First-principles data

Task: estimate the MACE-MPA-0 (machine-learned potential) result for hexagonal Zr3PtCu2Al3 [P-62m].
Answer: frequency of the lowest Γ-point optical mode (negative values denote imaginary frequencies) 94.26 1/cm

Task: estimate the r²SCAN result for GaAl3As4 [P-43m].
Answer: unit cell dimension a 5.675 Å, crystallographic density D_x 4.091 g/cc and average nearest-neighbor distance 2.457 Å

Q: What does GGA-PBEsol give for K2FeGeTe4 [I-42m] (-0.5% uniaxial strain along [001])?
A: The magnetization M is 0.5 μB/atom.

Q: What does SevenNet-0 (machine-learned potential) give for hexagonal MoNiAl [P-6m2]?
A: The cell volume per atom is 14 Å^3/atom.

Q: What does HSE06 give for tetragonal BaAuSn3 [I4mm]?
A: The cell volume per atom is 29 Å^3/atom.
In the lab, it shows a volume of 27.75 Å³/atom (293 K, diffraction).

Task: estimate the HSE06 result for orthorhombic MgScWO4 [Imma].
Answer: cell volume per atom 11 Å^3/atom

Q: What does HSE06 give for GaAl4Sb5 [Cm]?
A: The frequency of the lowest Γ-point optical mode (negative values denote imaginary frequencies) is 58.85 1/cm.

Task: estimate the PET-MAD-S 1.6 (machine-learned potential) result for tetragonal Bi2O2Te [I4/mmm] (uniaxially strained by +1% along [001]).
Answer: energy relative to the unstrained structure 0.539 meV/atom and σ (uniaxial, tension positive) 0.827 GPa

Q: What does r²SCAN give for orthorhombic Ca2Pd2Mg [Immm]?
A: The cell volume per atom is 23 Å^3/atom.

Task: estimate the HSE06 result for W2Cu [P-3m1].
Answer: K_0 258 GPa

Task: estimate the vdW-DF-C09 result for YZr4O9 [P1] (at 10 GPa).
Answer: mean density of states in a window of roughly ±0.4 eV centred on E_F 0.281 states/eV per atom

Q: What does r2SCAN+rVV10 give for triclinic ordered Sn0.75Ge0.25O [P1]?
A: The cell volume per atom is 18 Å^3/atom.

Q: What does HSE06 give for trigonal Na2ThAs2 [P-3m1] (+2.4% equibiaxial strain in (11-20))?
A: The frequency of the lowest Γ-point optical mode (negative values denote imaginary frequencies) is 89.19 1/cm.

Q: What does r²SCAN give for monoclinic Ca4Ni3PtGa2 [Cm]?
A: The mean density of states in a window of roughly ±0.4 eV centred on E_F is 0.501 states/eV per atom, the highest Γ-point phonon frequency of the simulation cell is 245.9 1/cm and the mixing energy relative to Ca2Ni2Ga and Ca2Pt2Ga in the Immm structure is -7.273 meV/atom.

Task: estimate the r²SCAN result for monoclinic LaWN3 [P21/m] (in the unit cell of YWN3) (remark: without LO-TO splitting).
Answer: highest Γ-point phonon frequency 1001 1/cm

Q: What does GGA-PBEsol give for Ca3AlO [Pm-3m] (on the lattice of Ca3InO)?
A: The mean density of states in a window of roughly ±0.2 eV centred on E_F is 0.728 states/eV per atom.

Task: estimate the HSE06 result for tetragonal ScHfZr2 [P4/mmm] (remark: without LO-TO splitting).
Answer: highest Γ-point phonon frequency 190 1/cm

Task: estimate the r²SCAN result for Sr2NiI6 [C2/m] (remark: doubtful: it includes the strain energy of another functional's geometry).
Answer: heat of formation -1.5 eV atom⁻¹

Q: What does HSE06+D3(BJ) give for monoclinic AlNH2 [Cm]?
A: The calculated energy gap is 5.6 eV.

Q: What does r²SCAN give for Pt2Au3 [R-3m]?
A: The unit cell dimension a is 2.840 Å, the c lattice constant is 35.46 Å, the crystallographic density D_x is 19.73 g/cc, the average nearest-neighbor distance is 2.840 Å, the minimum first-shell distance around Au is 2.840 Å and the longest Au–neighbour distance in the first coordination sphere is 2.925 Å.

Task: estimate the LAK result for B2 VRu (uniaxially strained by +1.5% along [111]).
Answer: cell volume per atom 14 Å^3/atom
When unstrained VRu (Pm-3m) is measured, the volume is 13.37 Å³/atom (diffraction).

Q: What does PBEsol+D3(BJ) give for B5PAsSb3 [R3m] (+1.5% biaxial strain in the (10-10) plane)?
A: The calculated energy gap is 0.3 eV.

Task: estimate the GGA-PBEsol result for HfTiAgCu [P4mm].
Answer: resistivity ρ at 300 K 16 uOhm cm

Q: What does r²SCAN give for tetragonal ordered Mg0.2Cd0.8Se0.4Te0.6 [I-4m2]?
A: The m_e* is 0.11 mₑ.

Task: estimate the r²SCAN result for monoclinic AgInSeS [Pm].
Answer: cell volume per atom 27 Å^3/atom

Q: What does PET-MAD-S 1.6+D3(BJ) (machine-learned potential) give for MgCd2ZnTe4 [Pmm2] (remark: without LO-TO splitting)?
A: The highest Γ-point phonon frequency is 263 1/cm.

Task: estimate the r2SCAN+D3(BJ) result for Pd3TeSe5 [P3m1].
Answer: cell volume per atom 20 Å^3/atom

Task: estimate the HSE06 result for monoclinic TaTiSi4 [C2/m].
Answer: cell volume per atom 14 Å^3/atom

Q: What does RPA@r2SCAN give for orthorhombic-II ZrO2?
A: The heat of formation is -3.6 eV atom⁻¹.
In the lab, ZrO2 (α, P21/c) shows a formation enthalpy of -1097.5 kJ/mol (298 K).

Q: What does HSE06 give for tetragonal Mn2Ge [I4/mmm] (remark: doubtful)?
A: The cell volume per atom is 18 Å^3/atom.

Task: estimate the r²SCAN result for trigonal Ag2B [P-3m1].
Answer: ρλ product along [001] 17.45 10⁻¹⁶ Ω m²

Q: What does vdW-DF2 give for hexagonal Sc3CuAl3Si2 [P-62m]?
A: The heat of formation is -0.5 eV atom⁻¹.